DFT results

monoclinic AuAsSe in P2₁/m, at 6 gigapascals | DFT (r2SCAN) (remark: doubtful) | shortest Se–X distance (X in the first shell): 2.650 Å | longest Se–X distance (X = first-shell neighbor): 2.912 Å
Hf2CS MAX phase in P63/mmc, -3% biaxial strain in the (0001) plane | DFT (r2SCAN) | V/N: 14 Å³/atom
tetragonal Zr₂PtPd₃Si₄ in P-4m2 | PET-OMat-S (machine-learned potential) | bulk modulus K: 156 GPa
rhombohedral HfTi₃C₂N₂ in R-3m | DFT-PBEsol | lowest zone-center optical phonon frequency (negative if imaginary): 129.2 cm-1
rhombohedral HfWSnS₆ in R-3 | r2SCAN+rVV10 | calculated density: 5.668 g cm⁻³ | mean nearest-neighbour distance: 2.497 Å | length of lattice vector a: 6.314 Å | unit-cell parameter c: 34.29 Å | W-site bond length averaged over the 6 nearest neighbours: 2.417 Å
tetragonal MnGaGe in P4/nmm, -1% (001) biaxial strain | DFT (r2SCAN) | net spin moment: 0.8 μB per atom; vs lab value: unstrained MnGaGe (P4/nmm): saturation moment per atom = 0.5533 μB (4.2 K, saturation magnetization)
trigonal Na₃CrBr₆ in P-31c, at the lattice parameters of Na₃CrCl₆ | DFT-PBEsol (remark: without LO-TO splitting) | maximum zone-center phonon frequency (no LO-TO splitting): 302 cm-1
triclinic C₁₄H₄Te₁₂ in P-1, at 1.5 gigapascals | r2SCAN+D3(BJ) | longest H–X distance (X = first-shell neighbor): 1.087 Å | (V − V0)/V0: -8.124 %
AuAl in P21/m | DFT-PBEsol | D(E) averaged from about 0.2 eV below to about 0.2 eV above EF: 0.229 states/eV per atom
rhombohedral AuTePSe in R3m | hybrid DFT (HSE06) (remark: doubtful: the gap is so narrow that the bands may be inverted) | conduction-band effective mass: 0.06 m0
Sn6NO in R-3 | vdW-DF-cx | theoretical VBM–CBM gap: 0.0 eV
rhombohedral C₄Cl₃CoO₄Sn in R3 | HSE06+D3 (remark: without LO-TO splitting) | maximum zone-center phonon frequency (no LO-TO splitting): 2226 cm-1